Calculated properties

With HSE06@PBE, we obtain for MgBe$_3$O$_4$ in P3m1 a calculated electronic band gap of 6.44 eV.
Calculations on ordered Sn$_{0.3}$Ge$_{0.7}$ in R3m (+2.25% biaxial strain in the (0001) plane) with DFT-PBE yield a lattice strain perpendicular to the (0001) planes of -1.034 %.
Calculations on MnCoNi6 in Pmm2 with DFT-PBE yield a maximum first-shell Ni–neighbour separation r$_{max}$ of 2.578 Å.
With DFT-PBEsol, we obtain for CoNiCu$_2$ in Pmm2 a magnetic moment of 0.50 μB per atom.
With LDA (VWN), we obtain for FePtPdNi in Pmmm a DOS within ~0.2 eV of E$_F$ of 0.938 states/eV per atom, a Fermi-surface average of v$_F$ of 2.820 10⁵ m/s, a spin polarisation near the Fermi level of -57.99 % and a maximum spin magnetic moment on a single atom of 3.143 μB.
Calculations on ScPb$_2$TaO$_6$ in Pmm2 (-1% biaxial strain in the (001) plane) with DFT-PBEsol yield an average volume per atom of 13.5 Å³ per atom.
With DFT-PBE, we obtain for HfMoN$_2$ in Imm2 (-0.5% uniaxial strain along [100]) a maximum first-shell N–neighbour separation r$_{max}$ of 2.287 Å and an average strain perpendicular to the loading direction of 0.113 %.
Calculations on ordered Cd$_{0.5}$Zn$_{0.5}$O in P$\bar{4}$m2 (+2.4% biaxial strain in the (001) plane) with DFT-PBEsol yield a lattice constant a of 3.447 Å, a c lattice constant of 4.715 Å, a mass per unit volume of 6.220 g/cm^3, a nearest-neighbor distance averaged over all atoms of 2.043 Å, a shortest O–X distance (X in the first shell) of 1.994 Å and a maximum first-shell O–neighbour separation r$_{max}$ of 2.192 Å.
Calculations on 1T-PtSe2 in P-3m1 (-1% biaxial strain in the (0001) plane) with PBE+D3(BJ) yield a DOS within ~0.2 eV of E$_F$ of 0.239 states/eV per atom, a Fermi-surface average of v$_F$ of 4.632 10⁵ m/s, a ΔE vs. the undeformed cell of 2.406 meV atom⁻¹ and an average in-plane stress (tensile positive) of -1.954 GPa.
With vdW-DF-cx, we obtain for VMoN$_2$ in P$\bar{3}$m1 a DOS within ~0.2 eV of E$_F$ of 0.485 states/eV per atom and a Fermi-surface average of v$_F$ of 4.860 10⁵ m/s.
Calculations on Ga$_2$SbBi in R3m (on the lattice of Al2SbBi) with DFT-HSE06 yield a calculated electronic band gap of 0.00 eV.
Calculations on CoNiSb$_6$ in C2/m with DFT-PBEsol yield an average volume per atom of 23.7 Å³ per atom.
With GW (G0W0@PBE), we obtain for CuAu-ordered Ga$_{0.5}$Al$_{0.5}$N (+1.5% biaxial strain in the (110) plane) a calculated electronic band gap of 3.85 eV.
Calculations on Be4ReGa in F-43m with DFT-PBE yield a heat of formation of -0.07 eV/atom.
Calculations on TiWN in Cm with RPBE yield a DOS within ~0.2 eV of E$_F$ of 0.369 states/eV per atom.
Calculations on ordered Sc$_{0.5}$In$_{0.5}$N in P4/mmm (at 4.5 GPa) with HSEsol yield a calculated minimum direct energy gap of 1.927 eV.
With PET-OMat-S (machine-learned potential), we obtain for ordered CrSe$_{0.5}$Te$_{0.5}$ in P$\bar{3}$m1 a lowest optical phonon frequency at Γ (imaginary shown as negative) of 52.43 1/cm.
Calculations on FePtNi$_2$ in P$\bar{6}$m2 with AM05 yield a magnetic moment of 1.06 μB per atom.
With PET-OMAD-S (machine-learned potential), we obtain for Sn6SSe3Te2 in Pm a bulk modulus of 46 GPa.
With DFT-PBE, we obtain for IrNi2Au in Pmmm (at 1.5 GPa) a maximum first-shell Ir–neighbour separation r$_{max}$ of 2.783 Å and a volumetric change of -0.755 %.
Calculations on TiAl3-type Pd3In in I4/mmm (started as I4/mmm (form 2)) with DFT-PBEsol yield an average volume per atom of 15.6 Å³ per atom.
Calculations on a two-dimensional structure of WS$_2$ with DFT-PBEsol yield an electron affinity of 3.80 eV.
Calculations on RuIr$_3$O$_8$ in R$\bar{3}$ (+1% biaxial strain in the (11-20) plane) with MACE-MPA-0 (machine-learned potential) yield an average volume per atom of 10.3 Å³ per atom.
With HSE06@PBE, we obtain for cubic double perovskite Ba$_2$YNbO$_6$ (+1.8% shear strain between [110] and [001]) a calculated minimum direct energy gap of 4.844 eV. In the lab, unstrained Ba2YNbO6 (Fm-3m) shows a band gap of 3.8 eV (powder, diffuse reflectance).